First-principles data

We ran DFT-r2SCAN on N substituting for C (next to 4 Hf and 2 V) in VHf2NbC4 (space group Pmmm) (12.5% N) and found that its DOS near E_F (about ±0.4 eV) is 0.291 states/eV per atom.
When Al_Ga in theta-CuGa2 (space group P4/mmm) (dopant: Al, 12.5%) is calculated with DFT-PBEsol, the DOS near E_F (about ±0.4 eV) is 0.259 states/eV per atom.
When Hf3InN4 (space group Pm-3m) is calculated with WC, the DOS near E_F (about ±0.4 eV) is 0.274 states/eV per atom.
When neutral V_Ti in YTiSi (space group P4/nmm) (cell size N_atoms = 24) is calculated with DFT-r2SCAN, the DOS near E_F (about ±0.4 eV) is 0.743 states/eV per atom, the spin polarisation in the vicinity of the Fermi level is -15.93 % and the max. atomic spin moment m_s is 0.753 μB.
We ran DFT-PBEsol on nickeline (NiAs) (space group P63/mmc) and found that its DOS near E_F (about ±0.4 eV) is 0.573 states/eV per atom.
When SrCu2O3 (space group Pmmn) is calculated with DFT-r2SCAN, the DOS near E_F (about ±0.4 eV) is 0.292 states/eV per atom.
When neutral Sb_As in Sb2AsS2 (space group C2/m) (cell size N_atoms = 30) is calculated with DFT-r2SCAN (remark: doubtful: the average over energy may be far from the value at the Fermi level itself, and can even change the other way), the DOS near E_F (about ±0.4 eV) is 0.015 states/eV per atom.
When N substituting for C in MgCu2ZrC2 (space group P4/mmm) (12.5% N) is calculated with DFT-PBE, the DOS near E_F (about ±0.4 eV) is 0.454 states/eV per atom.
We ran DFT (LDA) on Si7C (space group Amm2) and found that its DOS near E_F (about ±0.4 eV) is 0.112 states/eV per atom.
We ran DFT (LDA) on La_Y in yttrium hexaboride (YB6) (space group Pm-3m) (1 in every 4 substituted) and found that its DOS near E_F (about ±0.4 eV) is 0.119 states/eV per atom.
We ran DFT-PBE on Fe2CoNi (space group P4/mmm) and found that its DOS near E_F (about ±0.4 eV) is 0.992 states/eV per atom, its spin polarisation in the vicinity of the Fermi level is -40.34 % and its max. atomic spin moment m_s is 2.537 μB.
We ran DFT-r2SCAN on CdPd5Au3In3Sn3 (space group Cm) (close pair) and found that its DOS near E_F (about ±0.4 eV) is 0.315 states/eV per atom.
When TiPtSe4 (space group C2/m) is calculated with PBE+D3(BJ), the DOS near E_F (about ±0.4 eV) is 0.400 states/eV per atom, the orientationally averaged unscreened plasma frequency is 1.723 eV and the ρ_0λ averaged over transport directions is 59.52 10⁻¹⁶ Ω m².
When NbWS2Se2 (space group P3m1) is calculated with vdW-DF-C09 (remark: doubtful), the DOS near E_F (about ±0.4 eV) is 0.385 states/eV per atom.
When iron(II) oxide (FeO) (space group P42/mmc) is calculated with DFT-r2SCAN (remark: not the ground state), the DOS near E_F (about ±0.4 eV) is 0.371 states/eV per atom, the spin polarisation in the vicinity of the Fermi level is -92.21 % and the max. atomic spin moment m_s is 3.462 μB. Experimentally, FeO (Fm-3m) has an ordered moment of 4.03 μB (for Fe, for the composition Fe₀.₉₉O, at 8 K, by neutron diffraction, on a powder).
When Cd_Al in LiAlSi (space group P4/nmm) (dopant: Cd, 6.25%) is calculated with DFT-PBEsol, the DOS near E_F (about ±0.4 eV) is 0.194 states/eV per atom.
When W5Mo2C7 (space group Cm) is calculated with r²SCAN+D3(BJ), the DOS near E_F (about ±0.4 eV) is 0.160 states/eV per atom.
We ran revPBE+D3(BJ) on Sn2SSe2Te (space group P3m1) and found that its DOS near E_F (about ±0.4 eV) is 0.248 states/eV per atom.
We ran DFT-r2SCAN on Hf_Sc in La3Sc (space group Imm2) (dopant: Hf, 11.1%) and found that its DOS near E_F (about ±0.4 eV) is 1.539 states/eV per atom.
We ran DFT-r2SCAN on Ag substituting for Au in SrAuSi3 (space group I4mm) (1 in 5) and found that its DOS near E_F (about ±0.4 eV) is 0.263 states/eV per atom.
When neutral Zr_Ti in ordered Zr0.5Ti0.5C (space group P4/mmm) (cell size N_atoms = 32) is calculated with DFT-r2SCAN, the DOS near E_F (about ±0.4 eV) is 0.139 states/eV per atom.
We ran revTPSS on VTaNbC3 (space group P3m1) and found that its DOS near E_F (about ±0.4 eV) is 0.431 states/eV per atom.
We ran DFT-r2SCAN on As_Si (next to 4 Sn) in ordered Sn0.5Ge0.25Si0.25 (space group P3m1) (1 in every 8 substituted) and found that its DOS near E_F (about ±0.4 eV) is 0.181 states/eV per atom.
When LiAgTa2Te6 (space group C2/m) is calculated with DFT-PBEsol, the DOS near E_F (about ±0.4 eV) is 0.238 states/eV per atom.
When Pt4Bi7Sb (space group R3) is calculated with DFT-PBEsol, the DOS near E_F (about ±0.4 eV) is 0.340 states/eV per atom.
When Nb_W in W2Ni3Si Laves phase (dopant: Nb, 25%) is calculated with DFT (LDA), the DOS near E_F (about ±0.4 eV) is 1.061 states/eV per atom.
When Bi_Te (site 2 of 3) in Pd5NiTe6 (space group P-3m1) (dopant: Bi, 16.7%) is calculated with SCAN, the DOS near E_F (about ±0.4 eV) is 0.519 states/eV per atom.
When Re substituting for W in C15 HfW2 (space group Fd-3m) (1 in 16) is calculated with DFT-r2SCAN, the DOS near E_F (about ±0.4 eV) is 0.397 states/eV per atom.
When ordered Nb0.5Ta0.5Si (space group Pmm2) is calculated with vdW-DF, the DOS near E_F (about ±0.4 eV) is 0.479 states/eV per atom.
When In_Si in ordered TiSi0.5Ge0.5 (space group C2/m) (dopant: In, 25%) is calculated with optB88-vdW, the DOS near E_F (about ±0.4 eV) is 0.654 states/eV per atom.
When a neutral Pb vacancy in Y5Pb3 (space group P63/mcm) (32-atom cell) is calculated with DFT-r2SCAN, the DOS near E_F (about ±0.4 eV) is 0.691 states/eV per atom.
When neutral V_Si (site 3 of 5) in GeSi5C5Sn (space group P3m1) (cell size N_atoms = 36) is calculated with GFN1-xTB (tight binding), the DOS near E_F (about ±0.4 eV) is 0.229 states/eV per atom.